1. (110) Cd2GeS4 surface (space group I-4): DFT (r2SCAN) surface energy 0.53 J/m^2
2. GaSbO4 (space group Cmmm): r2SCAN+U four-phonon contribution to the total scattering rate of heat-carrying phonons at 300 K (BTE, r2SCAN+U) 4.3 %
3. SnVO4 (space group I41md), temperature: 300, mass of: Sn, mass: 50.9: Boltzmann equation in r2SCAN, with Sn's mass set to 50.9 mean phonon Γ/ω at 300 K (r2SCAN BTE, atomic mass of one species altered) 8.17 %
4. Cu2ZnGeTe2S2 (space group C2): r2SCAN+rVV10 with independent particles and HSE06's gap, at long wavelengths long-wavelength birefringence in the independent-particle approximation 0.246, long-wavelength refractive index (IPA) 3.15
5. (103) chalcopyrite ZnSnAs2 surface (space group I-42d): r2SCAN+rVV10 surface energy 0.89 J/m^2
6. GeTe2 (space group I-42d): r2SCAN+rVV10 V/N 34.0 Å^3/atom
7. Ho2Ga3Si (space group P6/mmm): DFT (r2SCAN) B_0 92 GPa
8. Bi4Te2Se (space group R-3m): r2SCAN+D4 theoretical energy gap 0.00 eV
9. CrZr2O6 (space group P-1): Boltzmann equation in r2SCAN+U (remark: without scattering by spins) ratio of maximum to minimum directional lattice thermal conductivity at 300 K from the Boltzmann transport equation with r2SCAN+U 1.49, lattice thermal conductivity along the least conductive direction at 300 K (BTE, r2SCAN+U) 6.94 W/(m K), average lattice thermal conductivity at 300 K (r2SCAN+U) 8.80 W/(m K)
10. FeB (space group Cmcm): DFT (r2SCAN) ρ 6.88 g/cc, ΔE vs. competing phases -50 meV atom⁻¹, energy of cohesion 5.68 eV per atom, density of states at the Fermi level 0.46 per eV per atom; vs experimental value: FeB (Pnma): density 6.75 g/cm³
11. CuGe2As3 (space group Cc): DFT (r2SCAN) theoretical energy gap 0.00 eV
12. MgZnTeSe (space group R3m), carriers: electrons: PBEsol, with HSE06's band energies electron mobility along the highest-mobility axis (full matrix elements) 650 cm²/Vs, in-plane (basal) mobility of electrons in a uniaxial crystal 650 cm²/Vs, μ_e ∥ c in a uniaxial crystal 600 cm²/Vs, μ(m*_DOS/m_0)^(3/2) for electrons 41 cm²/Vs, τ_m (electrons) 62 fs, abs(S) at n_e = 10¹⁸ cm⁻³ (same model) 230 μV/K
13. MgAl6O10 (space group Cm): DFT (r2SCAN) net spin moment 0.00 Bohr magnetons per atom
14. Ba2CaWO6 (space group I4/m), (001) surface: r2SCAN+rVV10 surface energy 1.27 J/m^2
15. π-Mg3FeAl9Si5: DFT (r2SCAN) r2SCAN resistivity of a square wire of width 8 nm at 300 K, including any spin-orbit correction 78.8 μΩ-cm, τ_Drude (300 K, r2SCAN, SOC-corrected where applicable) 10.5 fs, electrical resistivity due to phonon scattering at 77 K in the Ziman approximation, using r2SCAN with any correction for spin-orbit interaction 6.26 μΩ-cm, Drude plasma frequency from r2SCAN, SOC-corrected where applicable 3.06 eV, temperature coefficient of resistivity (TCR) due to electron-phonon scattering at 300 K 0.386 % per K, maximum-to-minimum directional resistivity ratio from r2SCAN with any spin-orbit coupling correction 1.18
16. ScNb2O6 (space group P42/mnm), element: O: DFT (r2SCAN) avg. screening shift (O 1s) 0.56 eV
17. VPt3 (space group Pm-3m): DFT (r2SCAN) B_0 251 GPa
18. Na2Au2Sn (space group C2/c): DFT (r2SCAN) net spin moment 0.00 Bohr magnetons per atom
19. YPb2 (space group I41/amd): DFT (r2SCAN) formation enthalpy -0.50 eV per atom; vs experimental value: YPb2 (phase not stated): formation enthalpy -111.7 kJ/mol, or -0.3859 eV/atom (direct isoperibol calorimetry)
20. Ca2NiAlO5 (space group Ima2): DFT (r2SCAN) mean interband contribution to Im ε between 800 and 2500 nm 3.3, average C_abs/V of a small sphere in water (λ = 700–1350 nm) 8.15 μm² per μm³, average C_abs/V of a small sphere in water (λ = 400–700 nm) 16.0 μm² per μm³
21. CdIn5S8 (space group F-43m): DFT (r2SCAN) net spin moment 0.00 Bohr magnetons per atom
22. NaPd4Tl6 (space group I-42m): DFT (r2SCAN) net spin moment 0.00 Bohr magnetons per atom
23. LiMgIn (space group P3m1): r2SCAN, for the best-conducting or the mean polarisation energy of the first plasmon for the polarisation of highest conductivity or averaged over polarisations 11.30 eV
24. (210) Cu6Zn2Ge surface (space group P-1): DFT (PBEsol) workfunction 4.83 eV
25. Ti2Pt (space group Fd-3m): DFT (r2SCAN) net spin moment 0.00 Bohr magnetons per atom
26. Tl3TaSe4 (space group I-43m), (110) surface: r2SCAN+rVV10 surface energy 0.26 J/m^2
27. (11-26) CaIrF6 surface (space group R-3): DFT (r2SCAN) surface energy 0.48 J/m^2
28. BaMn2As2 (space group I4/mmm): DFT (r2SCAN) shear modulus μ 30 GPa, Young's modulus E 74 GPa
29. Pb6WO6(BO3)2 (space group Cmcm): r2SCAN+rVV10 ρ 8.05 g/cc, ΔE vs. competing phases 2 meV atom⁻¹, energy of cohesion 5.38 eV per atom; vs experimental value: density 7.948 g/cm³ (calculated from crystal cell)
30. HfZr3C2 (space group R-3m): DFT (r2SCAN) V/N 17.2 Å^3/atom
31. orthorhombic LaScO3 (space group Pnma): HSE06, of the electrons alone, at long wavelengths birefringence 0.039, index of refraction (n) 2.074; vs experimental value: LaScO3 (Pnma): refractive index 2.15 (film, ellipsometry at 400 nm)
32. Ca2SnO4 (space group Pbam): hybrid DFT (HSE06) theoretical energy gap 4.49 eV; vs experimental value: band gap 5.05 eV